r2SCAN gives Sc5C [R-3m] a lattice constant a of 3.316 Å, a lattice constant c of 40.96 Å, a density of 3.024 g/cm³, a mean distance to the nearest neighbour of 2.778 Å, a shortest distance from C to its first shell of neighbours of 2.278 Å and a longest distance from C to its first shell of neighbours of 2.278 Å.

r2SCAN gives Hf2Ni4ZnGa [P-3m1] a lattice constant a of 4.037 Å, a lattice constant c of 7.948 Å, a density of 10.76 g/cm³, a mean distance to the nearest neighbour of 2.488 Å, a shortest distance from Ga to its first shell of neighbours of 2.430 Å and a longest distance from Ga to its first shell of neighbours of 2.430 Å.

Experimentally, Na2CuF4 (P21/c) has a = 3.267 Å (single crystal, single-crystal X-ray diffraction, on the paper's own axes). r2SCAN predicts that Na2CuF4 [P21/c] ((010)-plane biaxial strain: +2.4%) has a lattice constant a of 3.335 Å, a lattice constant b of 8.979 Å, a lattice constant c of 5.703 Å, a density of 3.610 g/cm³, a mean distance to the nearest neighbour of 2.021 Å and a shortest distance from F to its first shell of neighbours of 1.896 Å.

r2SCAN+D3(BJ) gives VW3Se8 [Pmm2] a lattice constant a of 3.303 Å, a lattice constant b of 12.90 Å, a lattice constant c of 5.730 Å, a density of 8.398 g/cm³, a mean distance to the nearest neighbour of 2.510 Å and a shortest distance from Se to its first shell of neighbours of 2.472 Å.

In the lab, unstrained InSe (rhombohedral, R3m) shows a density of 5.59 g/cm³. In the lab, unstrained InSe (γ-3R, R3m) shows a = 4, c = 24.946 Å (single crystal). HSE06+D3 predicts that γ-InSe [R3m] (-2% uniaxial strain along [1-100]) has a lattice constant a of 3.975 Å, a lattice constant c of 25.80 Å, a density of 5.398 g/cm³, a mean distance to the nearest neighbour of 2.626 Å, a shortest distance from Se to its first shell of neighbours of 2.626 Å and a longest distance from Se to its first shell of neighbours of 2.637 Å.

r2SCAN predicts that AgCu4NiSn2 [Pmm2] (-2% strain applied along the [010] axis) has a lattice constant a of 4.362 Å, a lattice constant b of 5.493 Å, a lattice constant c of 4.844 Å, a density of 9.415 g/cm³, a mean distance to the nearest neighbour of 2.597 Å and a shortest distance from Ag to its first shell of neighbours of 2.677 Å.

r2SCAN+D3(BJ) predicts that C30H32N2O2 [P-1] (at a pressure of 2 GPa) has a lattice constant a of 7.157 Å, a lattice constant c of 9.578 Å, a density of 1.506 g/cm³, a mean distance to the nearest neighbour of 1.148 Å, a shortest distance from H to its first shell of neighbours of 1.079 Å and a longest distance from H to its first shell of neighbours of 1.094 Å.

In the lab, unstrained PtSn2 (fluorite type, Fm-3m) shows a = 6.425 Å. r2SCAN gives fluorite-type PtSn2 [Fm-3m] ((111)-plane biaxial strain: +1.5%) a lattice constant a of 6.514 Å, a density of 10.40 g/cm³, a mean distance to the nearest neighbour of 2.781 Å, a shortest distance from Pt to its first shell of neighbours of 2.781 Å, a longest distance from Pt to its first shell of neighbours of 2.834 Å and a strain normal to the (111) plane of -1.650 %.

r2SCAN gives CrMoO6 [P4/mmm] (at 5 GPa) a lattice constant a of 3.689 Å, a lattice constant c of 7.318 Å, a density of 4.069 g/cm³, a mean distance to the nearest neighbour of 1.819 Å, a shortest distance from Mo to its first shell of neighbours of 1.844 Å and a longest distance from Mo to its first shell of neighbours of 1.881 Å.

r2SCAN gives Ti2Ru7 [Fmmm] (+1.5% strain applied along the [001] axis) a lattice constant a of 4.636 Å, a lattice constant b of 8.972 Å, a lattice constant c of 12.65 Å, a density of 10.14 g/cm³, a mean distance to the nearest neighbour of 2.511 Å and a shortest distance from Ti to its first shell of neighbours of 2.766 Å.

PBEsol gives Mg3Cd3Se4Te2 [P3m1] a lattice constant a of 4.362 Å, a lattice constant c of 21.32 Å, a density of 4.638 g/cm³ and a mean distance to the nearest neighbour of 2.630 Å.

As measured, unstrained Bi2Ir2O7 (cubic pyrochlore, Fd-3m) has a = 10.311 Å (single crystal, 90 K, single-crystal X-ray diffraction). r2SCAN predicts that Bi2Ir2O7 [Fd-3m] (-0.8% uniaxial strain along [111]) has a lattice constant a of 10.35 Å, a density of 10.95 g/cm³, a mean distance to the nearest neighbour of 2.076 Å, a shortest distance from Ir to its first shell of neighbours of 2.009 Å, a longest distance from Ir to its first shell of neighbours of 2.020 Å and a mean transverse strain of 0.247 %.

r2SCAN predicts that Mg2RhAl3 [R-3m] (at a pressure of 5 GPa) has a lattice constant a of 5.185 Å, a lattice constant c of 12.30 Å, a density of 4.045 g/cm³, a mean distance to the nearest neighbour of 2.671 Å, a shortest distance from Al to its first shell of neighbours of 2.538 Å and a longest distance from Al to its first shell of neighbours of 3.031 Å.

Experiment gives YNiAl3 (Pnma) a = 8.153 Å (polycrystal, X-ray powder diffraction, on the paper's own axes). r2SCAN gives YNiAl3 [Pnma] a lattice constant a of 8.114 Å, a lattice constant b of 4.026 Å, a lattice constant c of 10.60 Å, a density of 4.383 g/cm³, a mean distance to the nearest neighbour of 2.523 Å and a shortest distance from Y to its first shell of neighbours of 3.018 Å.

HSE06 gives Mg2Pb3Se3S2 [Imm2] (+0.75% strain applied along the [100] axis) a lattice constant a of 4.081 Å, a lattice constant b of 5.915 Å, a lattice constant c of 20.71 Å, a density of 6.450 g/cm³, a mean distance to the nearest neighbour of 2.780 Å and a shortest distance from Pb to its first shell of neighbours of 2.842 Å.

r2SCAN predicts that K2LiAg3V2O8 [P-4] (-2% biaxial strain in the (001) plane) has a lattice constant a of 5.529 Å, a lattice constant c of 7.681 Å, a density of 4.516 g/cm³, a mean distance to the nearest neighbour of 1.973 Å, a shortest distance from Ag to its first shell of neighbours of 2.259 Å and a longest distance from Ag to its first shell of neighbours of 2.321 Å.

HSE06 predicts that LuBiC3N6 [R3] ((0001)-plane biaxial strain: -2%) has a lattice constant a of 6.347 Å, a lattice constant c of 15.13 Å, a density of 4.757 g/cm³, a mean distance to the nearest neighbour of 1.408 Å, a shortest distance from N to its first shell of neighbours of 1.204 Å and a longest distance from N to its first shell of neighbours of 1.238 Å.

r2SCAN gives Cd5ZnSe5Te [P3] a lattice constant a of 7.500 Å, a lattice constant c of 7.079 Å, a density of 5.537 g/cm³ and a mean distance to the nearest neighbour of 2.591 Å.

r2SCAN predicts that CdIn2SiO6 [R3] (+4.5% strain applied along the [0001] axis) has a lattice constant a of 5.361 Å, a lattice constant c of 27.66 Å, a density of 6.743 g/cm³, a mean distance to the nearest neighbour of 1.921 Å, a shortest distance from In to its first shell of neighbours of 2.065 Å and a longest distance from In to its first shell of neighbours of 2.339 Å.

r2SCAN gives Hf3Ru4Zn [R-3m] ((0001)-plane biaxial strain: +1%) a lattice constant a of 4.548 Å, a lattice constant c of 21.61 Å, a density of 12.94 g/cm³, a mean distance to the nearest neighbour of 2.653 Å, a shortest distance from Ru to its first shell of neighbours of 2.627 Å and a longest distance from Ru to its first shell of neighbours of 3.196 Å.

r2SCAN gives Ba2HfNbO6 [Fm-3m] ((111)-plane biaxial strain: +3%) a lattice constant a of 8.368 Å, a density of 7.292 g/cm³, a mean distance to the nearest neighbour of 2.239 Å, a shortest distance from O to its first shell of neighbours of 2.070 Å, a longest distance from O to its first shell of neighbours of 2.114 Å and a strain normal to the (111) plane of -2.239 %.

r2SCAN predicts that Ga3In4As4Sb3 [R3m] ((0001)-plane biaxial strain: +1%) has a lattice constant a of 4.374 Å, a lattice constant c of 73.78 Å, a density of 5.435 g/cm³, a mean distance to the nearest neighbour of 2.576 Å, a shortest distance from In to its first shell of neighbours of 2.647 Å and a longest distance from In to its first shell of neighbours of 2.840 Å.

r2SCAN predicts that CaMg3La2Pt4 [C222] has a lattice constant a of 5.924 Å, a lattice constant b of 12.66 Å, a lattice constant c of 5.920 Å, a density of 8.762 g/cm³ and a mean distance to the nearest neighbour of 2.825 Å.

r2SCAN gives Na5AgAs2S8 [Pm] a lattice constant a of 6.812 Å, a lattice constant b of 8.094 Å, a lattice constant c of 7.467 Å, a density of 2.538 g/cm³, a mean distance to the nearest neighbour of 2.361 Å and a β of the conventional cell of 91.04 °.

r2SCAN predicts that HfNi2Si2 [I4/mmm] has a lattice constant a of 3.722 Å, a lattice constant c of 9.607 Å, a density of 8.784 g/cm³, a mean distance to the nearest neighbour of 2.370 Å, a shortest distance from Si to its first shell of neighbours of 2.244 Å and a longest distance from Si to its first shell of neighbours of 2.295 Å.

r2SCAN predicts that ZrNbC2 [P-6m2] (at 5 GPa) has a lattice constant a of 3.202 Å, a lattice constant c of 5.330 Å, a density of 7.302 g/cm³, a mean distance to the nearest neighbour of 2.259 Å and a mean distance from the Zr site to its 6 nearest neighbours of 2.321 Å.

r2SCAN predicts that MgCd2Hg2Te5 [C2/m] has a lattice constant a of 14.26 Å, a lattice constant b of 4.247 Å, a lattice constant c of 10.51 Å, a density of 7.601 g/cm³, a mean distance to the nearest neighbour of 2.983 Å and a β of the conventional cell of 117.8 °.

r2SCAN+rVV10 gives GaAlB6N8 [Pmm2] (at a pressure of 1 GPa) a lattice constant a of 2.640 Å, a lattice constant b of 12.46 Å, a lattice constant c of 4.719 Å, a density of 2.927 g/cm³ and a mean distance to the nearest neighbour of 1.499 Å.

Experimentally, C22H16N2 (P21/c) has a = 9.059, b = 7.515, c = 12.102 Å (single crystal, 120 K, single-crystal X-ray diffraction, on the paper's own axes). HSE06+D3 gives C22H16N2 [P21/c] a lattice constant a of 8.992 Å, a lattice constant c of 11.92 Å, a density of 1.255 g/cm³, a mean distance to the nearest neighbour of 1.149 Å, a β of the conventional cell of 93.09 ° and a shortest distance from N to its first shell of neighbours of 1.323 Å.

PBEsol gives BaCo2Ge [P63/mmc] a lattice constant a of 4.123 Å, a lattice constant c of 11.10 Å, a density of 6.661 g/cm³, a mean distance to the nearest neighbour of 2.529 Å, a shortest distance from Co to its first shell of neighbours of 2.387 Å and a longest distance from Co to its first shell of neighbours of 2.407 Å.

Experimentally, ZrW2O8 (P213) has a density of 5.072 g/cm³. HSE06+D3 predicts that zirconium tungstate [P-3m1] has a lattice constant a of 5.883 Å, a lattice constant c of 6.190 Å, a density of 5.253 g/cm³ and a mean distance to the nearest neighbour of 1.792 Å.

r2SCAN predicts that TiVN2 [C2/m] (+1.5% strain applied along the [001] axis) has a lattice constant a of 9.702 Å, a lattice constant b of 2.938 Å, a lattice constant c of 5.268 Å, a density of 5.709 g/cm³, a mean distance to the nearest neighbour of 2.027 Å and a shortest distance from Ti to its first shell of neighbours of 2.025 Å.